The (100) surface of Li2SnTeO6 in Pnn2 (ending in O over 2 O, from the bulk band edges) was studied in r²SCAN, where its ionization potential equals 8.24 eV.
Within r²SCAN+rVV10, triclinic C₂₀H₁₂Cd₃N₁₄S₆(001) in P1̄, triclinic (terminated by S (out of NS), with 2 H (out of H₂N), C, 2 C, N (out of H₂N), CN, H, N (out of NS) and Cd beneath, from the bulk band edges) is found to have an electron affinity of 4.09 eV.
Within r²SCAN+rVV10 with HSE06 band edges, an iron dopant on a potassium site (Fe_{K}) in cubic cesium potassium antimonide is found to have a unpaired electrons (charge +1) of 4 and a unpaired electrons (charge -1) of 4.
Within r²SCAN with HSE06 band edges, a native beryllium interstitial (Beᵢ) in tetragonal CdBeS₂ (cadmium beryllium sulfide) in I4̄2d, tetragonal (remark: further charges may be stable) is found to have a transition level above valence band (+2/0) of 2.70 eV and a transition level below conduction band (+2/0) of 0.83 eV.
As measured, NaGdS2 (R-3m) has a saturation moment per atom of 1.8 μB (powder, 0.5 K, SQUID magnetometry). rhombohedral sodium gadolinium sulfide in R3̄m, rhombohedral was studied in r²SCAN, where its net moment equals 0.00 μB per atom.
B migration by the interstitial mechanism in Si2N2O (orthorhombic, charge +3) was studied in RPA+ on HSE06's orbitals (remark: this method missed its lab check), where its migration barrier (along [0 0 1]) equals 1.54 eV.
Within r²SCAN+rVV10, orthorhombic ScInSe₃ (scandium indium selenide) in Cmc2₁, orthorhombic is found to have a calculated layer band gap of 1.20 eV and a calculated layer least direct gap of 1.68 eV.
O on P's site next to O on P's site in zinc-blende InP in F-43m was studied in r²SCAN, where its metastable transition level above valence band (+2/+1) equals 0.37 eV and its metastable transition level above valence band (+1/0) equals 0.40 eV.